At the GGA-PBEsol level, Ti4C5 (space group I4/m) (on the lattice of Ti4O5) shows a lowest optical phonon at the zone centre (negative if imaginary) of 182.1 cm⁻¹.

According to GGA-PBEsol, tetragonal GeO2 (space group I4/m, No. 87) has a lowest optical phonon at the zone centre (negative if imaginary) of 136.5 cm⁻¹, a mean lattice thermal conductivity at 300 K of 24.40 W/(m K), a lattice thermal conductivity across the c axis at 300 K of 16.77 W/(m K), a lattice thermal conductivity along the c axis at 300 K of 39.66 W/(m K) and a mean lattice thermal conductivity at 300 K with a single isotope of each element of 25.13 W/(m K). Experimentally, GeO2 (P42/mnm) has a thermal conductivity of 52.9 W/(m K) (film, 1100 nm, along c, 300 K, time-domain thermoreflectance).

At the GGA-PBEsol level, trigonal Al3AsSb2 (space group P3m1, No. 156) shows a lowest optical phonon at the zone centre (negative if imaginary) of 45.30 cm⁻¹.

According to r2SCAN meta-GGA, BeCd3S2Se2 (space group R3m) has a lowest optical phonon at the zone centre (negative if imaginary) of 28.48 cm⁻¹.

According to DFT-LDA, cubic SrCaZnGa (space group F-43m, No. 216) has a lowest optical phonon at the zone centre (negative if imaginary) of 77.11 cm⁻¹.

At the GGA-PBEsol level, Hf2GaP (space group P63/mmc) shows a lowest optical phonon at the zone centre (negative if imaginary) of 62.70 cm⁻¹.

According to r2SCAN meta-GGA, orthorhombic ordered GaP0.25As0.5Sb0.25 (space group Amm2, No. 38) has a lowest optical phonon at the zone centre (negative if imaginary) of 51.39 cm⁻¹, a mean lattice thermal conductivity at 300 K of 23.91 W/(m K) and a mean lattice thermal conductivity at 300 K with a single isotope of each element of 24.41 W/(m K).

According to PET-OMat-S (machine-learned potential), RbCdCl3 (space group P63/mmc) (-1.5% biaxial strain in the (10-10) plane) has a lowest optical phonon at the zone centre (negative if imaginary) of -28.12 cm⁻¹.

At the SevenNet-l3i5 (machine-learned potential) level, tetragonal CaNi3B (space group P4mm, No. 99) shows a lowest optical phonon at the zone centre (negative if imaginary) of 128.4 cm⁻¹.

According to r2SCAN meta-GGA, tetragonal Re3Si4 (space group I4/mmm, No. 139) (under 16 GPa pressure) has a lowest optical phonon at the zone centre (negative if imaginary) of 80.87 cm⁻¹.

According to GGA-PBEsol, BaAg2MoS4 (space group I222) (remark: not the ground state) has a lowest optical phonon at the zone centre (negative if imaginary) of -54.96 cm⁻¹.

According to HSE06 hybrid DFT, CsOsF6 (space group R-3m) (on the lattice of FrOsF6) has a lowest optical phonon at the zone centre (negative if imaginary) of 17.34 cm⁻¹.